We ran PBEsol on rhombohedral RbO$_{3}$Br (R3m, #160) and found that its calculated band gap is 3.81 eV.
When antifluorite disodium oxide is calculated with PBEsol, the V/N is 14.1 A^3/atom. As measured, it has a volume of 14.25 Å³/atom (diffraction).
When β-lead(II) fluoride(1 1 1) surface (13.8 Å film) is calculated with HSE06@PBE, the calculated direct gap E$_{g}$,dir is 5.771 eV. In experiments on bulk PbF2 (CaF2 type, Fm-3m), the band gap is 5.0 eV (approximate).
We ran PBE+D4 on monoclinic AgAu$_{3}$As$_{4}$O$_{12}$ (C2, #5) (remark: doubtful: it includes the strain energy of another functional's geometry) and found that its formation energy referenced to the C2/c phases of AgAsO$_{3}$ and AuAsO$_{3}$ is 16.13 meV per atom.
When β-iron monoboride(0 0 1) surface (6.0 Å film) is calculated with LDA, the E$_{vac}$ − E$_{F}$ is 5.06 eV. When FeB (Pnma) is measured, the work function is 3.6 eV.
We ran PBE on cubic CsKSnCl$_{6}$(1 1 0) surface (F$\bar{4}$3m, #216) (7.4 Å film) and found that its conduction band minimum below the vacuum level is 4.49 eV.
When a neutral S-on-Te antisite ($\mathrm{S_{Te}}$) (3-fold site) in triclinic ordered Bi$_{2}$S$_{1.5}$Te$_{1.5}$ (P$\bar{1}$, #2) (30-atom cell) is calculated with HSE06, the calculated max. energy gap near E$_{F}$ is 0.727 eV and the calculated ε(lowest unoccupied) − ε(highest occupied) is 0.727 eV. Experimentally, undoped Bi2S1.5Te1.5 (alloy, R-3m) has a band gap of 0.2 eV (ARPES at 10-80 K).
We ran r²SCAN on L12 PtAu$_{3}$ (Pm$\bar{3}$m, #221) (remark: doubtful) and found that its ⟨v$_{F}$⟩ is 7.396 10⁵ m/s.
When a neutral H interstitial in ScF3 (Pm-3m) (32-atom cell) is calculated with PBEsol, the total spin magnetic moment of the cell is 1 μ_B and the largest local magnetic moment (spin contribution) is 0.371 μ_B.
When a 2D form of hexagonal TaTe$_{2}$ (tantalum ditelluride) (P6$_{3}$mc, #186) (2 layers) is calculated with LDA, the N(E) within ~0.2 eV of E$_{F}$ is 0.903 states/eV per atom.
When the (100) surface of Na3VO4 (I-42m) (7.5 Å film) is calculated with PBE, the conduction band minimum below the vacuum level is 3.50 eV.
We ran SCAN on 211 MAX phase vanadium aluminum carbide(11$\bar{2}$0) surface (7.2 Å film) (remark: doubtful: it includes the strain energy of another functional's geometry) and found that its surface formation energy is 3.03 J/m².
When a substitutional Cd impurity at the Al site ($\mathrm{Cd_{Al}}$) in tetragonal RuCuAl$_{4}$ (I422, #97) (25% Cd) is calculated with r²SCAN (remark: doubtful: the cells may differ in a second way, such as a distortion that only some of them made, so their differences needn't come from the stated change), the N(E) within ~0.4 eV of E$_{F}$ is 0.395 states/eV per atom.
When beta-silicon nitride(0001) surface (P6$_{3}$/m, #176) (7.3 Å film) is calculated with PBEsol+D3(BJ), the ionisation energy is 5.82 eV.
We ran r2SCAN+rVV10 on YTi2Ga4 (I4/mmm) and found that its N(E) within ~0.4 eV of E$_{F}$ is 0.687 states/eV per atom.
We ran RPBE on the (110) surface of NaAgO (F-43m) (9.9 Å film) and found that its surface formation energy is 0.27 J/m².
When triclinic ordered Mg$_{0.375}$Zn$_{0.625}$Se$_{0.75}$Te$_{0.25}$ (P1, #1) is calculated with PBE (remark: doubtful: it includes the strain energy of another functional's geometry), the ΔH$_{f}$ is -0.79 eV/atom.
We ran rVV10 on a sheet of TiGaCl6 (R3) (2 layers) and found that its largest local magnetic moment (spin contribution) is 0.634 μ_B.
When a 2D form of orthorhombic BiCrS$_{2}$Br$_{2}$ (Pmm2, #25) (1 layer) is calculated with vdW-DF2 (remark: doubtful: differences from other cells or methods may come from unequal k-meshes, smearings or other settings), the N(E) within ~0.2 eV of E$_{F}$ is 0.199 states/eV per atom.
We ran PET-OMAD-S+D3(BJ) (machine-learned potential) on a 2D form of monoclinic ordered Sb$_{2}$Se$_{0.5}$S$_{2.5}$ (Cm, #8) (1 layer) and found that its cleavage energy E$_{cl}$ is 0.59 J/m².
We ran WC on the (11-20) surface of Al3NPAs (P3m1) (7.3 Å film) and found that its calculated band gap is 1.28 eV.
We ran r2SCAN+rVV10 on a neutral Zr-site vacancy ($\mathrm{V_{Zr}}$) (next to 2 S and 4 Se) in monoclinic ordered ZrS$_{0.5}$Se$_{1.5}$ (Cm, #8) (36-atom cell, from the pure elements) (remark: doubtful: it includes the strain energy of another functional's geometry) and found that its defect formation energy is 8.38 eV.
We ran PBE on the (100) surface of YNi2B2C (I4/mmm) (3.5 Å film) and found that its surface formation energy is 2.06 J/m².
We ran r²SCAN on the (11-20) surface of Al2NP (P3m1) (3.5 Å film) and found that its avg. NN distance r$_{NN}$ is 1.902 Å, its distance between the top and bottom atomic planes of the slab is 2.730 Å and its smallest interatomic separation is 1.772 Å.
We ran SevenNet-l3i5 (machine-learned potential) on tetragonal ThMn$_{2}$Ge$_{2}$(1 0 0) surface (I4/mmm, #139) (6.0 Å film) and found that its surface formation energy is 1.46 J/m².
We ran PBE+D3(BJ) on CdI2-type magnesium bromide (under -0.5% of biaxial strain in the (0001) plane) and found that its calculated max. energy gap near E$_{F}$ is 4.453 eV and its calculated ε(lowest unoccupied) − ε(highest occupied) is 4.453 eV. Experimentally, unstrained MgBr2 (P-3m1) has a band gap of 8.2 eV.
When a substitutional N impurity at the O site ($\mathrm{N_{O}}$) in monoclinic NaO$_{4}$I (C2/c, #15) (1 in 16) is calculated with PBEsol (remark: doubtful: it relaxed to a cell whose proportions differ from the given one's by over 8%), the total spin magnetic moment of the cell is 1 μ_B and the largest local magnetic moment (spin contribution) is 0.557 μ_B.
When triclinic Pb$_{3}$SnTi$_{2}$O$_{9}$ (P1, #1) is calculated with HSEsol, the calculated max. energy gap near E$_{F}$ is 3.555 eV and the calculated ε(lowest unoccupied) − ε(highest occupied) is 3.555 eV.
When rhombohedral YScIn$_{2}$O$_{6}$ (R3, #146) is calculated with SevenNet-0 (machine-learned potential), the V/N is 13.4 A^3/atom.
When monoclinic GaAl$_{2}$As$_{3}$ (C2/m, #12) is calculated with PBEsol, the length of lattice vector a is 6.430 Å, the b is 11.25 Å and the lattice parameter c is 3.735 Å.
When tetragonal Ga$_{2}$AsN (P$\bar{4}$m2, #115) is calculated with optB88-vdW, the Voigt–Reuss–Hill shear modulus is 48.18 GPa, the Young's modulus (Voigt–Reuss–Hill average) is 122.2 GPa, the formation energy referenced to the F$\bar{4}$3m phases of GaAs and GaN is 318.7 meV per atom, the Poisson's ratio from the Hill-averaged bulk and shear moduli is 0.268, the longitudinal sound velocity v$_{l}$ (polycrystalline) is 5.297 km s⁻¹ and the shear sound speed (polycrystalline) is 2.982 km s⁻¹.
We ran HSE06 on a (0 1 0) slab of orthorhombic TiO$_{2}$ (titania) (Pnma, #62) (7.5 Å film) and found that its ionisation energy is 8.78 eV. In the lab, TiO2 (phase not stated) shows an ionisation energy of 7.3 eV.